Simulation summary

Ag₃BiSe₄ (Pc, #7); DFT (r2SCAN); shortest distance from Bi to another atom: 2.710 Å
AlSb (Cmcm, #63); hybrid DFT (HSE06); volume: 23.4 Å³ per atom [expt.: AlSb (F-43m): volume = 28.86 Å³/atom (diffraction)]
Al₄As₄SZn (R3m, #160); vdW-DF; mean electron mass: 0.19 electron masses
PSb₂Sc₄Te (P4/mmm, #123); hybrid DFT (HSE06) (remark: without LO-TO splitting); top optical phonon: 255 cm⁻¹
CuO₈Zn₇ (P4/mmm, #123); DFT (PBEsol); bulk modulus: 189 GPa
ordered IrAsTe₀.₂₅S₀.₇₅ (R3, #146); DFT (r2SCAN); onset of strong absorption (10 per μm): 2.198 eV; reflectance at 589 nm: 43.51 %; refractive index at 589 nm: 4.852; extinction coefficient at 589 nm: 0.335; refractive index at 193 nm: 1.887; extinction coefficient at 193 nm: 2.368
Ca4SiGeO8 (Cmmm); hybrid DFT (HSE06); theoretical smallest direct gap: 5.905 eV
MoPt₂S₆ (C2/m, #12); rVV10; density: 6.128 g/cm³; mean distance to the nearest neighbour: 2.436 Å; lattice constant a: 11.39 Å; lattice constant b: 3.515 Å; lattice constant c: 10.06 Å; β of the conventional cell: 114.1 °
Ba4Ge3O10 (I4/mmm); DFT (r2SCAN); volume: 13.2 Å³ per atom
ordered Ag₃OCl₀.₅Br₀.₅ (Cmmm, #65); WC; bulk modulus: 82 GPa
C₂SiTi (P6₃mc, #186); GW (G0W0@PBE); theoretical smallest direct gap: 1.694 eV
AuS2Cl (C2221), +0.5% uniaxial strain along [100]; HSE06+D3; theoretical smallest direct gap: 1.903 eV; median energy of the optical transitions: 3.231 eV; energy relative to the unstrained cell: 0.197 meV/atom; uniaxial stress, positive in tension: 0.527 GPa
CoIr₂Ni₁₃ (P4/mmm, #123); DFT (PBEsol); density: 11.37 g/cm³; mean distance to the nearest neighbour: 2.400 Å; lattice constant a: 5.833 Å; lattice constant c: 5.178 Å; mean distance from the Ni site to its first shell of neighbours: 2.549 Å
CsO4Cl (P42/nmc); DFT (PBEsol); energy of formation: -0.79 eV per atom [expt.: CsO4Cl (Pnma): formation enthalpy = -443.1 kJ/mol (298.15 K, evaluated thermochemical table)]
double perovskite La₂LiO₆Ta; MACE-MPA-0 (machine-learned potential); energy of formation: -3.30 eV per atom
Co₂Mn₄NiPd (Amm2, #38); PET-OMat-S (machine-learned potential) (remark: doubtful: the cells may differ in a second way, such as a distortion that only some of them made, so their differences needn't come from the stated change); volume: 12.8 Å³ per atom
Sn2ZnS2Se (Cmc21); MACE-MPA-0 (machine-learned potential); lowest optical phonon at the zone centre (negative if imaginary): 35.95 cm⁻¹
KTe₂Ti (R3m, #160); DFT (r2SCAN); volume: 30.4 Å³ per atom
Co7Ni (P-6m2), on the lattice of Co7Pd; DFT (PBEsol); net moment: 1.48 μB per atom
YWN3 (Pmc21); DFT (PBEsol); onset of strong absorption (10 per μm): 2.422 eV; reflectance at 589 nm: 34.64 %; refractive index at 589 nm: 3.858; refractive index at 193 nm: 2.284; extinction coefficient at 193 nm: 1.891
AlGaInTe₃ (Cm, #8), +2.4% equibiaxial strain in (001); rev-vdW-DF2; volume: 33.9 Å³ per atom
PbSe₆Sn₅ (C2/m, #12); BEEF-vdW; energy of formation: -0.48 eV per atom
IrSb (Fm3̄m, #225); PET-MAD-S 1.6 (machine-learned potential); bulk modulus: 130 GPa
TaW5Mo (Fmm2), -4.5% biaxial strain in the (001) plane; hybrid DFT (HSE06); volume: 15.2 Å³ per atom